Q: What does r2SCAN+rVV10 give for Bi3Tm2Tl5Te10 (C2/m)?
A: The formation energy per atom is -0.7 eV atom⁻¹.

Task: estimate the r2SCAN meta-GGA result for beta-AlYbB4.
Answer: bulk modulus K 175 GPa

Q: What does G0W0 from r2SCAN (with r2SCAN's spin-orbit coupling added) give for α-NaSbS2?
A: The theoretical smallest direct gap from G0W0 with spin-orbit coupling is 1.72 eV and the theoretical ΔEg (direct minus fundamental, SOC-corrected G0W0) is 0.00 eV.

Q: What does r2SCAN meta-GGA give for VBaN2 (P4/nmm)?
A: The highest magnetic moment on any atom is 0.73 μB.

Q: What does r2SCAN+rVV10 give for ilmenite TiFeO3 (R-3)?
A: The cell volume per atom is 10 Å³/atom.
When TiFeO3 (R-3) is measured, the volume is 10.53 Å³/atom (diffraction).

Q: What does r2SCAN meta-GGA give for Ir4EuNaP4 (P4/mmm)?
A: The cell volume per atom is 17 Å³/atom.

Q: What does r2SCANh give for CaMnC2O6 (R-3)?
A: The r2SCANh band gap is 5.05 eV and the offset of the lowest direct bandgap above the fundamental bandgap with the r2SCANh hybrid functional is 0.02 eV.

Q: What does HSE06 hybrid DFT give for ZnK2Te2 (Ibam)?
A: The theoretical bandgap energy is 2.9 eV.
When ZnK2Te2 (Ibam) is measured, the band gap is 3.0 eV (powder, optical).

Q: What does PBEsol, quasi-harmonic to first order give for Al3CdLa2 (R-3m)?
A: The αL (directional mean, 300 K, PBEsol) is 13.8 ppm/°C, the average linear thermal expansion coefficient from 300 to 1000 K calculated with PBEsol is 14.6 ppm/°C, the average Grüneisen parameter at 300 K (PBEsol) is 1.57, the PBEsol thermal pressure coefficient at 300 K is 2.78 MPa/K, the PBEsol linear CTE along a at 300 K is 12.0 ppm/°C and the axial thermal expansivity in the b direction at 300 K from DFT-PBEsol is 12.0 ppm/°C.

Q: What does HSE06 hybrid DFT give for K2NiF6 (Fm-3m)?
A: The theoretical smallest direct gap is 4.60 eV.

Task: estimate the r2SCAN meta-GGA result for CoNi2K2F9 (P3m1).
Answer: density ρ 3.96 g/cm3 and cohesive energy (E_coh) 4.16 eV atom⁻¹

Q: What does r2SCAN+rVV10 give for PtMgO3 (R-3)?
A: The density ρ is 8.33 g/cm3, the energy above the lowest-energy combination of other phases is 17 meV per atom and the cohesive energy (E_coh) is 4.91 eV atom⁻¹.

Task: estimate the r2SCAN+rVV10 result for Au2Cu3Na5O10 (C2/m).
Answer: formation energy per atom -1.1 eV atom⁻¹

Task: estimate the HSE06 hybrid DFT result for InPt2Cs (I-42d).
Answer: theoretical smallest direct gap 0.44 eV and theoretical band gap with SOC 0.20 eV

Q: What does r2SCAN meta-GGA give for GaLiH4 (Imma)?
A: The cell volume per atom is 10 Å³/atom.

Task: estimate the HSE06 hybrid DFT result for ScNaS2 (Fd-3m).
Answer: theoretical smallest direct gap 2.58 eV

Q: What does RPBE give for Ti2USrO6 (Pmn21) (compare: mixture)?
A: The electronic band gap from the Hammer–Hansen–Nørskov (RPBE) functional is 0.00 eV.

Task: estimate the r2SCAN meta-GGA result for Ar4CsKSe (P-6m2).
Answer: formation energy per atom -0.4 eV atom⁻¹

Task: estimate the r2SCAN+U result for orthorhombic FeLaO3.
Answer: density ρ 6.60 g/cm3 and energy above the lowest-energy combination of other phases -81 meV per atom
Experimentally, it has a density of 6.63 g/cm³ (orthorhombic).

Q: What does r2SCAN+rVV10 give for CsVCl3 (Pm-3m)?
A: The cell volume per atom is 25 Å³/atom.
In the lab, CsVCl3 (P63/mmc) shows a volume of 27.28 Å³/atom (diffraction).

Task: estimate the r2SCAN+U result for MnTl2I6 (P4/mnc).
Answer: highest magnetic moment on any atom 4.12 μB, magnetisation μ0M 0.10 T, abs(P(EF)) 100 % and energy of the lowest non-ferromagnetic order relative to the ferromagnetic state 11 meV per magnetic atom

Q: What does r2SCAN meta-GGA give for NbO2I (Pnma)?
A: The net magnetization is 0.0 Bohr magnetons per atom.

Task: estimate the r2SCAN+D3 result for LaSrO2Br (Cmmm).
Answer: density ρ 5.03 g/cm3 and energy above the lowest-energy combination of other phases 24 meV per atom

Task: estimate the GGA-PBE result for Sn2Pt2MnTa (I-42d).
Answer: net magnetization 0.7 Bohr magnetons per atom

Task: estimate the r2SCAN+rVV10 result for TlSbF6 (R-3).
Answer: cell volume per atom 15 Å³/atom

Q: What does r2SCAN+U give for MoFe3Sr4O12 (P4/mmm)?
A: The net magnetization is 0.2 Bohr magnetons per atom.

Q: What does r2SCAN+U give for Al2GaCoO6 (R3)?
A: The bulk modulus K is 254 GPa.

Task: estimate the r2SCAN+rVV10 result for BaNa2Se2 (Cmc21).
Answer: net magnetization 0.0 Bohr magnetons per atom

Q: What does evGW0 from r2SCAN give for SnS (Cmc21)?
A: The smallest direct gap from eigenvalue self-consistent GW0 is 1.71 eV.
Measurements on SnS (α, orthorhombic) find a smallest direct gap of 1.3 eV.

Q: What does r2SCAN+rVV10 give for LiSiBO4 (I-4)?
A: The density ρ is 2.80 g/cm3 and the cohesive energy (E_coh) is 6.26 eV atom⁻¹.

Task: estimate the r2SCAN meta-GGA result for CdNaKTe2 (P3m1).
Answer: net magnetization 0.0 Bohr magnetons per atom

Task: estimate the r2SCAN+rVV10 result for Rb2Fr2OBr2 (P-62m).
Answer: formation energy per atom -1.6 eV atom⁻¹